TlYbSe2 (P6_3/mmc, no. 194), using the CsYbSe2 cell parameters by PBE0 (remark: 4f levels left out) -> calculated smallest direct gap 3.458 eV
Ru2Co3Ag3 (Pmm2, no. 25) by DFT (PBEsol) -> formation energy 0.54 eV per atom
BaZn2As2 (P-3m1, no. 164), (0001) plane strained biaxially by +2% by DFT (PBEsol) -> energy relative to the unstrained cell 5.961 meV/atom, mean in-plane stress, positive in tension 2.057 GPa
SrPbW2S8 (I-4, no. 82) by r2SCAN+rVV10 (remark: doubtful) -> mean electron effective mass 1.59 electron masses
BAlN2 (Pca2_1, no. 29), (001) plane strained biaxially by +1.5% by r2SCAN meta-GGA -> calculated band gap 5.00 eV
MgAu2SiS4 (I-42m) by r2SCAN meta-GGA (remark: without LO-TO splitting) -> highest zone-center phonon frequency 483 cm⁻¹
Na4CuI5 (R-3m) by SevenNet-0 (machine-learned potential) -> elastic constant C11 18.05 GPa, elastic constant C12 26.93 GPa, elastic constant C13 13.63 GPa, elastic constant C33 31.98 GPa, elastic constant C44 9.51 GPa
CaTeF6 (C2/m) by r2SCAN meta-GGA -> calculated smallest direct gap 4.862 eV
Zr3SiP (Cmcm, no. 63) by HSE06 hybrid DFT -> calculated band gap 0.00 eV
SrB2F8 (P-3m1, no. 164) by rev-vdW-DF2 -> volume 13.0 Å³ per atom [expt.: SrB2F8 (Pbca): volume 11.90 Å³/atom (200 K, diffraction)]
Sr2ZrNi3Sb4 (P-4m2) by MACE-MPA-0 (machine-learned potential) -> lowest optical phonon at the zone centre (negative if imaginary) 22.35 cm⁻¹
Fe4Pt3Pd (Pmmm, no. 47) by AM05 -> net magnetic moment 1.66 μB per atom
TiAl3-type VPt3 by optPBE-vdW -> volume 15.2 Å³ per atom [expt.: volume 14.58 Å³/atom (diffraction)]
KAgO2 (Pmmm) by CAM-B3LYP -> calculated band gap 5.47 eV
C14H18Au2Cl4N2 (C2/m, no. 12) by HSE06+D3 -> calculated band gap 2.69 eV
SrCu2CdSb2 (P-3m1) by PET-MAD-S 1.6 (machine-learned potential) -> elastic constant C11 106.1 GPa, elastic constant C12 47.13 GPa, elastic constant C13 35.53 GPa, elastic constant C33 67.79 GPa, elastic constant C44 5.15 GPa
HgMg3S4 (R3m, no. 160) by WC -> calculated band gap 1.17 eV
C5FeO5 (C2/c) by DFT-LDA -> calculated band gap 3.55 eV
CoNiAl12 (P-1, no. 2), uniaxially strained by +2.4% along [001] by LAK -> density of states within about 0.4 eV of the Fermi level 0.368 states/eV per atom
MgLa2ZrO6 (R-3, no. 148), ε_biax = +1.5% in the (0001) plane, all other strains zero by r2SCAN meta-GGA -> mean electron effective mass 2.18 electron masses
Np2Rh2Al (P4/mbm, no. 127) by r2SCAN meta-GGA -> net magnetic moment 1.38 μB per atom
Nb2V3Mo (R-3m, no. 166) by mBEEF (remark: doubtful: the average over energy may be far from the value at the Fermi level itself, and can even change the other way) -> density of states within about 0.2 eV of the Fermi level 0.790 states/eV per atom
Cs5AuO2Te (P4/mmm, no. 123), uniaxially strained by +1.5% along [001] by SCAN+rVV10 -> reflectance at 589 nm 13.27 %, refractive index at 589 nm 2.146, extinction coefficient at 589 nm 0.015, refractive index at 193 nm 1.412, extinction coefficient at 193 nm 1.010
CsUO3Br (P2_1/m, no. 11), uniaxially strained by +2% along [010] by r2SCAN meta-GGA -> lattice constant a 7.751 Å, lattice constant b 4.270 Å, lattice constant c 9.252 Å, density 5.607 g/cm³, mean distance to the nearest neighbour 2.293 Å, shortest distance from Br to its first shell of neighbours 3.082 Å